First-principles data

monoclinic gallium(III) selenide, under uniaxial strain of +2% in the [001] direction by PET-MAD-S 1.6 (machine-learned potential) → average volume per atom 25.5 Å3/atom; vs experiment: unstrained Ga2Se3 (Cc): volume 24.56 Å³/atom (diffraction)